Calculated properties

When Zn2CuAu2Zr (space group C2/m, #12) is calculated with r2SCAN+SOC, the average volume per atom is 16.3 Å3/atom. We ran PET-MAD-S 1.6 (machine-learned potential) on CdAg2I4 (space group I-42m) and found that its ΔHf is -0.62 eV/atom. We ran MS2 on trigonal BaSi2 and found that its average volume per atom is 25.3 Å3/atom. As measured, it has a volume of 25.20 Å³/atom (diffraction). When K3RbN4F2 (space group Cm, #8) is calculated with HSE06, the average volume per atom is 19.7 Å3/atom. We ran PBEsol on GaY2Lu3N6 (space group P-6m2, #187) (with the lattice vectors of Sc3Y2GaN6) (remark: doubtful) and found that its static εr is 26.0. When ZnMg2O3 (space group Cmcm, #63) is calculated with PET-OMat-S (machine-learned potential), the average κL at 300 K is 19.01 W/mK and the Tr(κL)/3 at 300 K with zero isotopic mass variance is 19.48 W/mK. When Hf2LaKO6 (space group P4/mmm, #123) is calculated with SevenNet-0 (machine-learned potential) (remark: without LO-TO splitting), the top zone-centre optical mode is 750 cm^-1. We ran PBEsol on NaLaZrO4 (space group P4/nmm) (remark: without LO-TO splitting) and found that its top zone-centre optical mode is 771 cm^-1. We ran WC on In2GaAlSb4 (space group P3m1) and found that its average volume per atom is 32.2 Å3/atom. We ran r²SCAN on FeSi-type RuGe ([001] axis strained by -3%, remaining dimensions unchanged) and found that its lowest Γ-point phonon frequency excluding acoustic modes (imaginary reported as negative) is 120.2 cm^-1. When Al2NbTi (space group Fm-3m, #225) (with the lattice vectors of TiNbRu2) is calculated with LDA (remark: doubtful), the average DOS within approximately ±0.2 eV of the Fermi level is 0.874 states/eV per atom. We ran vdW-DF3-opt1 on Mo5Si (space group Cmmm) and found that its average DOS within approximately ±0.4 eV of the Fermi level is 0.795 states/eV per atom. When PbCl4 (space group I-42m, #121) (at 3 GPa) is calculated with sX-LDA, the lowest Γ-point phonon frequency excluding acoustic modes (imaginary reported as negative) is 68.18 cm^-1. We ran PET-OMat-S (machine-learned potential) on Al4V2Hf (space group I4/mmm, #139) and found that its ΔHf is -0.32 eV/atom. We ran PBEsol on Y4In2O (space group I4/mmm) and found that its lowest Γ-point phonon frequency excluding acoustic modes (imaginary reported as negative) is 73.33 cm^-1. We ran HSE06 on SrLiP (space group P63/mmc, #194) and found that its calculated lowest direct bandgap is 2.163 eV and its median ħω of optical transitions is 4.813 eV. We ran SCAN on MgCdSe2 (space group P-4m2) (remark: doubtful: it includes the strain energy of another functional's geometry) and found that its ΔHf is -1.07 eV/atom. When Rb3TeF (space group Pm-3m) (+1% biaxial strain in the (001) plane) is calculated with PET-OMAD-S (machine-learned potential) (remark: without LO-TO splitting), the top zone-centre optical mode is 182 cm^-1. We ran HSE06 on TiWN (space group C2/m, #12) (with the lattice vectors of WMoN) and found that its average DOS within approximately ±0.2 eV of the Fermi level is 0.442 states/eV per atom. When Al2InScN4 (space group P-4m2, #115) (+0.8% biaxial strain parallel to (001)) is calculated with SCAN, the calculated bandgap energy is 2.35 eV. We ran PBEsol on Sn6Si5Ge (space group Cm, #8) (remark: doubtful: it relaxed to a cell whose proportions differ from the given one's by over 8%) and found that its bulk modulus B0 is 60 GPa. We ran PBE0-1/3 on Ti2Na2RbCsO6 (space group Amm2, #38) (+2.4% [100] uniaxial strain) and found that its calculated lowest direct bandgap is 6.981 eV. We ran MN15 on PbCO2Cl (space group C2/m, #12) (+2% (010) biaxial strain, out-of-plane dimension fixed) and found that its calculated lowest direct bandgap is 6.239 eV. We ran PET-OMAD-S (machine-learned potential) on ZrAuAl (space group P63/mmc) (-1.5% uniaxial strain along [11-20]) and found that its lowest Γ-point phonon frequency excluding acoustic modes (imaginary reported as negative) is -67.44 cm^-1.